Simulation summary

ZrGe₂ (P6/mmm) / OFR2 / energy of formation: -0.1 eV per atom
VPtGa (P6₃/mmc) / LDA (remark: not the ground state; doubtful) / energy of formation: -0.5 eV per atom
Pb₃ZnTe₄ (P4̄3m) / LDA / energy of formation: -0.1 eV per atom
IrSBr (Pmmn) / GGA-PBEsol (remark: doubtful: it includes the strain energy of another functional's geometry) / energy of formation: -0.4 eV per atom
Ti₃NbSi₂ (Cmme) / OFR2 (remark: doubtful: it includes the strain energy of another functional's geometry) / energy of formation: -0.7 eV per atom
LiCo₂IO₆ (R3) / GGA-PBEsol / energy of formation: -1.0 eV per atom
V₃GeN (Cmcm) / GGA-PBEsol / energy of formation: -0.9 eV per atom
Sc5Au3 (P4/mmm) / r²SCAN / energy of formation: -0.6 eV per atom
BaMoS3 (Pm-3m) / rMS-RPBEl / energy of formation: -1.0 eV per atom
stannite Cu₂ZnSiTe₄ (I4̄2m) / LDA / energy of formation: 0.0 eV per atom
ordered Ba₀.₈Ca₀.₂Te (R3̄m) / SevenNet-l3i5 (machine-learned potential) / energy of formation: -1.8 eV per atom
CaWO₄ (R3̄m) / HSE (remark: doubtful: it includes the strain energy of another functional's geometry) / energy of formation: -2.4 eV per atom [experiment: CaWO4 (tetragonal, I41/a): formation enthalpy -1641 kJ/mol]
Y₄CoCuS₂ (Amm2) / LDA (remark: doubtful: it includes the strain energy of another functional's geometry) / energy of formation: -1.2 eV per atom
cotunnite-type SnCl₂ (Pnma), input structure in space group P21/c / rev-vdW-DF2 / energy of formation: -1.2 eV per atom [experiment: formation enthalpy -325.1 kJ/mol (298 K, tabulated standard enthalpy of formation)]
Hf₃S₅Te (P3m1) / r2SCAN+D3(BJ) / energy of formation: -1.7 eV per atom
Ti₅Cu₃ (P4/mmm) / HSE / energy of formation: -0.1 eV per atom
LiHfPtGa (F-43m) / MACE-MPA-0 (machine-learned potential) / energy of formation: -0.8 eV per atom
Ca₂RhZnO₆ (C2/m) / GGA-PBEsol / energy of formation: -1.8 eV per atom
CoPt₄Ni₈ (C2/m) / r²SCAN (remark: doubtful: it includes the strain energy of another functional's geometry) / energy of formation: -0.1 eV per atom
FeCo₂PdN (P4/mmm) / r²SCAN / energy of formation: -0.1 eV per atom
AgCuCdSiTe₄ (I4̄) / r2SCAN+D3(BJ) (remark: doubtful: it includes the strain energy of another functional's geometry) / energy of formation: -0.2 eV per atom
Pd3NiSn2Sb6 (R-3) / AM05 (remark: doubtful: it includes the strain energy of another functional's geometry) / energy of formation: -0.3 eV per atom
Ta3WCN2 (Imm2) / PET-OMAD-S (machine-learned potential) / energy of formation: -0.8 eV per atom
ZnSnSeTe (I4̄m2) / r²SCAN (remark: doubtful: it includes the strain energy of another functional's geometry) / energy of formation: -0.3 eV per atom